Simulation summary

We ran HSE06 on monoclinic CoCu<sub>2</sub>Ni (space group C2/m) (remark: doubtful) and found that its cell volume per atom is 11.7 Å3/atom.
When tetragonal GdZn<sub>2</sub>Al<sub>2</sub> (space group I4/mmm) is calculated with PBEsol, the cell volume per atom is 18.1 Å3/atom.
We ran HISS on hexagonal ScCuSn (space group P6<sub>3</sub>mc) and found that its cell volume per atom is 19.1 Å3/atom.
When monoclinic InAl<sub>3</sub>N<sub>3</sub>As (space group Pm) (under 16 GPa pressure) is calculated with PET-OMAD-S (machine-learned potential), the cell volume per atom is 12.7 Å3/atom.
When tetragonal ordered Mg<sub>0.5</sub>Hg<sub>0.5</sub>Se (space group P-4m2) is calculated with PET-OMat-S (machine-learned potential), the cell volume per atom is 28.8 Å3/atom.
When TaIrRhZn (space group I-4m2) is calculated with LDA, the cell volume per atom is 14.3 Å3/atom.
When AlRhF6 (space group R-3) (+1.5% uniaxial strain along [1-100]) is calculated with MACE-MPA-0+D3(BJ) (machine-learned potential), the cell volume per atom is 11.6 Å3/atom.
When tetragonal HfTi<sub>2</sub>In (space group P4/mmm) is calculated with optB88-vdW, the cell volume per atom is 19.3 Å3/atom.
When 1T-HfS<sub>2</sub> (space group P-3m1) (under 8 GPa pressure) is calculated with rVV10, the cell volume per atom is 19.8 Å3/atom.
In the lab, TaAl3 (I4/mmm) shows a volume of 15.75 Å³/atom (293 K, diffraction). We ran AM05 on TaAl3 (space group Pm-3m) and found that its cell volume per atom is 15.6 Å3/atom.
We ran PET-OMAD-S (machine-learned potential) on Cu4AlGaS6 (space group Cm) and found that its cell volume per atom is 17.7 Å3/atom.
When rhombohedral W<sub>2</sub>NiAl<sub>3</sub> (space group R-3m) is calculated with OFR2, the cell volume per atom is 13.5 Å3/atom.
When Ga2B2AsPSb2 (space group C2) is calculated with MS-PBEl, the cell volume per atom is 19.8 Å3/atom.
In the lab, unstrained LaGaO3 (R-3c) shows a volume of 11.91 Å³/atom (diffraction). We ran WC on rhombohedral LaGaO3 (space group R-3c) (+3.6% biaxial strain in the (0001) plane) and found that its cell volume per atom is 12.4 Å3/atom.
When BaLa3Pd (space group Pm-3m) is calculated with PBEsol, the cell volume per atom is 38.8 Å3/atom.
We ran PBEsol on orthorhombic RuNiGaSi (space group Pmmm) and found that its cell volume per atom is 12.2 Å3/atom.
We ran r2SCAN on tetragonal Zn<sub>4</sub>BiTeSBr (space group I-4m2) and found that its cell volume per atom is 23.3 Å3/atom.
As measured, Sr2MgMoO6 (P-1) has a volume of 12.27 Å³/atom (diffraction). We ran SevenNet-0 (machine-learned potential) on Sr2MgMoO6 (space group I4/m) and found that its cell volume per atom is 12.8 Å3/atom.
When tetragonal Pd<sub>2</sub>AuCu (space group P4/mmm) is calculated with r2SCAN-L, the cell volume per atom is 15.2 Å3/atom.
When cubic Ge<sub>3</sub>As<sub>4</sub> (space group P-43m) is calculated with PBEsol, the cell volume per atom is 22.7 Å3/atom.
When tetragonal TiTaCu (space group P4/nmm) is calculated with r2SCAN, the cell volume per atom is 15.5 Å3/atom.
Experiment gives Nb3Pb (Pm-3n) a volume of 18.30 Å³/atom (diffraction). When orthorhombic Nb<sub>3</sub>Pb (space group Cmcm) is calculated with r2SCAN, the cell volume per atom is 19.5 Å3/atom.
When rhombohedral VNbC<sub>2</sub> (space group R-3m) is calculated with AM05, the cell volume per atom is 9.9 Å3/atom.
When rhombohedral Ga<sub>5</sub>N<sub>3</sub>As<sub>2</sub> (space group R3m) is calculated with HISS, the cell volume per atom is 15.1 Å3/atom.